Calculations on the perovskite modification of BaSnO3 ((111) film at -2% biaxial strain, space group R-3m, pseudocubic axes a ≤ b ≤ c, single domain at 0 K and fixed strain) with r2SCAN+rVV10 with PBEsol's Born charges and ε∞ (remark: not checked against measurements) yield a mean zero-frequency dielectric permittivity ε(0) of 16.9, a static dielectric constant ε_s normal to the film plane of 18.4, a static ε_r (E ∥ a) of 16.9, an ε_b(0) of 16.9 and a static permittivity ε_c of 16.9.
Calculations on a T-phase (P4mm) PbTiO3 (001) layer between two grounded Pt (001) contacts (17 cation planes thick, ending in TiO2, fcc Pt strained to fit the film, abrupt single-domain model, with Hf in place of all the outermost cations at its top interface, polarized toward the top interface) with TASK on r2SCAN+rVV10 geometries (remark: the same calculation in HSE06 missed its lab check) yield an n-type Schottky barrier with polarisation pointing away from the interface of 1.36 eV, an electron SBH at the interface on the head side of the polarization vector of 1.95 eV, a φ_Bp at the interface where P points from the electrode into the film of 1.23 eV and a hole injection barrier at the electrode to which the polarization points of 0.64 eV.
Calculations on CCH2CH2C* → CCH2CHC* + H* on Ru(0001) with harmonic transition-state theory on RPBE//rev-vdW-DF2 yield a log10(k_f/s⁻¹) at 200 °C of 6.9, a log10(k_f/s⁻¹) at 300 °C of 8.0, a log10(k_f/s⁻¹) at 400 °C of 8.7 and a log10 of the reverse rate constant in s⁻¹ at 300 °C, per site at unit coverages of 7.0.
Calculations on C_i in low quartz (silicon(IV) oxide) (net spin 0 μB at charge +2 and 1 μB at charge +1) with DFT (r2SCAN) (remark: the same atoms are lower as another defect; a lower electronic state was found; one charge is never the lowest (negative U); one vibration describes it poorly; such values missed their lab check) yield a Huang–Rhys S of the final charge state +2 after a vertical transition at the geometry of charge state +1 of 54, an effective mode energy in charge state +2, one-dimensional +2/+1 configuration coordinate of 57 meV, a Huang–Rhys S of the final charge state +1 after a vertical transition at the geometry of charge state +2 of 45 and an effective mode energy in charge state +1, one-dimensional +2/+1 configuration coordinate of 49 meV.
With rev-vdW-DF2, we obtain for dimolybdenum nitride (I41/amd, #141) (remark: has imaginary modes) a V/N of 12.0 A^3/atom. As measured, Mo2N (I41/amd) has a volume of 11.76 Å³/atom (diffraction).
With r2SCAN-D4/SMD//B3LYP-D4 with no outer waters, we obtain for the aqueous conversion of [Ca(H2PO4)(H2O)7]⁺ (dodecahedral, singlet, ligand bound by 1 phosphoryl O, protonated at phosphoryl O ×2) to [Ca(H2PO4)(H2O)5]⁺ (octahedral, singlet, ligand bound by 1 phosphoryl O, protonated at phosphoryl O ×2) (balanced by liquid water; ligand, in any protonation state: phosphate) (remark: not checked against measurements) a ΔG° at 25 °C of 5.5 kJ/mol.
With optB88-vdW//rev-vdW-DF2, we obtain for the reaction MoO(EtCp)* → MoO* + (EtCp)* on Mo(110) (remark: this method puts whole depositions too far uphill) a surface reaction energy ΔE, each adsorbate in its own cell of 0.47 eV.
With r2SCAN ΔSCF on r2SCAN+rVV10 geometries, we obtain for a C atom (bonded to 2 H and 2 C; C-C 1.52 Å) of intact adsorbed BuSH on bare (111)-oriented rhodium surface (coverage 1.01 per nm²) (remark: not checked against measurements; at best metastable, as a reacted form is lower) a core-level C 1s binding-energy shift (relative to C bonded to 2 H and 2 C in gaseous BuSH, 1.52 and 1.53 Å from its heavy neighbours, after adding the adsorbate-free surface's work function) of -0.95 eV, an initial-state part of the C 1s shift (relative to C bonded to 2 H and 2 C in gaseous BuSH, 1.52 and 1.53 Å from its heavy neighbours, after adding the adsorbate-free surface's work function) of 1.10 eV and a final-state (screening) part of the C 1s shift (relative to C bonded to 2 H and 2 C in gaseous BuSH, 1.52 and 1.53 Å from its heavy neighbours, after adding the adsorbate-free surface's work function) of -2.05 eV.
With ωB97M-V/SMD//B3LYP-D4 with 12 explicit outer waters plus a DLPNO-CCSD(T) correction found without them, we obtain for the displacement of H2O from [Ga(H2O)6]³⁺ by C3H4N2 to form [Ga(C3H4N2)(H2O)5]³⁺ in aqueous solution (ligand, in any protonation state: imidazole) (remark: the same calculation in ωB97M-V/SMD missed its lab check; the method's mean absolute error on like measurements is 2.3 log units) a log K for binding at 25 °C of 5.1.
Calculations on the reaction cyclo[CH2CH2CH2CHCH2CH2CHCH]* → cod* + H* on Ir(111) (cod: 1,5-cyclooctadiene) with harmonic transition-state theory on r2SCAN+rVV10//rev-vdW-DF2 (remark: the same calculation in rev-vdW-DF2 missed its lab check on barriers) yield a log10(k_f/s⁻¹) at 200 °C of 5.7, a log10(k_f/s⁻¹) at 300 °C of 7.1, a log10(k_f/s⁻¹) at 400 °C of 8.1 and a log10 of the reverse rate constant in s⁻¹ at 300 °C, per site at unit coverages of 5.0.
With rev-vdW-DF2//r2SCAN+rVV10, we obtain for the reaction GaCl3* → Ga vacancy + GaCl3(g) at a top Ga atom (originally bonded to 5 F) on GaF3 in the amorphous phase (1.39 nm² cell) (remark: not checked against measurements; one site of one small amorphous model) an E_des of the etch product of 1.80 eV.
Calculations on P42/nmc tetragonal ZrO2 containing 6.25% germanium on the metal sites (clamped to the polar phase's (111) plane at -3% biaxial strain, in its own lowest orientation, one quasi-random Zr30Ge2O64 cell) with r2SCAN+rVV10 (remark: the tetragonal cell is distorted, and is tetragonal only on average) yield an average Born effective charge of Ge of 3.97 e, an average Born effective charge of Zr of 5.36 e and an average Born effective charge of O of -2.64 e.
Calculations on the formation of CpNiH and AlH2(CH2CHCH2) from CpNi(allyl) and AlH3 by gas-phase ligand exchange with ωB97M-V//ωB97X-D3(BJ) yield an Eckart tunneling coefficient at the highest-lying TS of the triplet channel at 100 °C of 1, an Eckart tunneling coefficient at the highest-lying TS of the triplet channel at 200 °C of 1, an Eckart tunneling coefficient at the highest-lying TS of the triplet channel at 300 °C of 1 and an Eckart tunneling coefficient at the highest-lying TS of the triplet channel at 400 °C of 1.
Calculations on Zn on C's site in 3C-SiC (F-43m) (charge +4, Zn relaxed off the site, like an interstitial beside a vacancy, no free-carrier scattering) with r2SCAN + T-matrix and Boltzmann transport (remark: this method missed its lab check on dopants that give free carriers; the defect's scattering is probably a little low; may not be converged in the phonon mesh) yield a defect concentration for a 10% reduction in lattice thermal conductivity at 300 K of 1.7e+18 cm^-3 and a defect concentration for a 50% reduction in lattice thermal conductivity at 300 K of 3.5e+19 cm^-3.
With scalar-relativistic MP2, we obtain for an isolated neutral N–Au atom pair (lowest electronic state found, relative to the separate atoms) (remark: not checked against measurements) an interatomic potential energy U(r) at r = 0.2 Å of 8664.8 eV, an interatomic potential energy U(r) at r = 0.25 Å of 5357.3 eV, an interatomic potential energy U(r) at r = 0.3 Å of 3493.7 eV, an interatomic potential energy U(r) at r = 0.35 Å of 2345.5 eV, an interatomic potential energy U(r) at r = 0.4 Å of 1630.6 eV and an interatomic potential energy U(r) at r = 0.45 Å of 1170.2 eV.
With scalar-relativistic r2SCAN, we obtain for an isolated pair of neutral Sc and Mo atoms (lowest electronic state found, positive if the Mo end is positive) a μ at 0.6 Å separation of -2.14 D, a μ at 0.7 Å separation of -1.83 D, a μ at 0.8 Å separation of -1.11 D, a μ at 0.9 Å separation of 0.83 D, a μ at 1 Å separation of 1.04 D and a μ at 1.1 Å separation of 0.91 D.
Calculations on Si-doped polar orthorhombic ZrO2 (Pca2₁) with Si on 6.25% of cation sites ((111) film at 0% biaxial strain, one quasi-random Zr30Si2O64 cell, uniform polarization reversal with the polar and spacer layers swapping roles) with DFT (LDA) (remark: not checked against measurements) yield a polarization reversal barrier of 11.2 meV per formula unit, a total energy change on polarization reversal with the dopant configuration frozen of 0.0 meV per formula unit and a spontaneous polarization P_s (half the switched charge along c) of 44.3 μC/cm².
With ωB97X-D3(BJ), we obtain for gaseous LuBr2⁻ (singlet, anion of: lutetium dibromide) a centre-to-ligand Lu–Br distance of 2.620 Å and a Br–Lu–Br angle of 180 °.
Calculations on the reaction O-H* + Ru(tmm)(CO)3 → O-Ru(CO)3(tmm·H)* (Ru(tmm)(CO)3 = tricarbonyl(trimethylenemethane)ruthenium) at a full inhibitor layer of butylphosphonic acid (bound by BuPO3H2 + OH* → PC4H10O3* + H2O; 3.3 per nm²) on a-HfO2 (6.7 OH/nm²) (1.19 nm² cell, gas at 10 Pa) with transition-state theory on ωB97M-V//r2SCAN+rVV10 (remark: not checked against measurements; a higher saddle may lie on the way; from a constrained structure, not a true saddle; one patch of a glass that a learned potential made; the product can fall back, so it assumes a further step that takes 1 s; with estimated vibrations) yield a log10 of the net rate per site in s⁻¹ at 150 °C, ignoring competing reactions of -27.4, a log10 of the net rate per site in s⁻¹ at 250 °C, ignoring competing reactions of -22.5 and a log10 of the net rate per site in s⁻¹ at 350 °C, ignoring competing reactions of -19.3.
Calculations on an O atom (bonded to 1 Ga and 2 Zn; 2.95 Å from the defect) at an O vacancy holding two H (charge 0; as two H on metals; the missing O was bonded to 1 In and 3 Zn; nearest metals Zn at 1.9 Å, In at 2.0 Å, Zn at 2.1 Å, Zn at 2.9 Å and Zn at 3.1 Å) in InGaZnO4 in a low-density amorphous state at 4.75 g/cm³ with DFT (r2SCAN) (remark: such values missed their lab check; a learned potential made the glass) yield an electric quadrupole coupling constant C_Q of the O-17 nucleus of 4.10 MHz and a quadrupole asymmetry parameter η of 0.45.
Calculations on a Si dangling bond with three O back bonds near the interface of SiO2 on 4H-SiC{0001} polar faces (4.6 Å into the amorphous SiO2 from interface 1, the Si face, (0001), of 4H-SiC against SiO2, total charge 0, reaction: Si• + HF → Si-F + H) with HSE06 + transition-state theory with a kT/h prefactor (remark: one path at one site in one model; the released atom ends up bonded, not free; an end point may not be fully relaxed; more than one step, with one saddle converged; not checked against measurements) yield a log10 of the ZPE-corrected reverse rate constant in s⁻¹ at 125 °C of -37.0 and a log10 of the ZPE-corrected reverse rate constant in s⁻¹ at 400 °C of -16.4.
Calculations on Mg_W in tungsten monocarbide (P-6m2, #187) with PBEsol on r2SCAN geometries (remark: not checked against measurements; may not be converged with the cell's size) yield a Mg impurity formation energy, referenced to bulk Mg and bulk W of 4.22 eV.
With B3LYP-D4/C-PCM, we obtain for the aqueous oxidation of the Si-H bond of Si(SiH3)3-H (a cluster model of silicon) by H2O2 with H3O⁺ (3 further explicit waters, etchant at 1 mol/L, its parts already together, one-step oxidation) (remark: this method missed its lab check) a Gibbs free energy increase at 25 °C between the two points that define the ωB97M-V barrier of 112.4 kJ/mol.
Calculations on the V_O-V_Al complex in θ-aluminium oxide (charge 0, spin 1/2, on the Al site with 4 O at a mean 1.77 Å and the O site with 3 Al at a mean 1.83 Å, about Cs symmetry, nucleus: Al with 6 O at 1.85 to 2.04 Å, 1.89 Å from the atom with the most spin, mean of 2 alike) with hybrid DFT (HSE06) yield a quadrupole coupling constant C_Q(²⁷Al) of 3.43 MHz, a η of 0.20, a Voronoi atomic spin population ρ of -0.005 electrons, a net s-electron spin within the atom's projector augmented-wave sphere of -0.003 electrons and a p contribution to the site's PAW-sphere spin magnetisation of -0.005 electrons.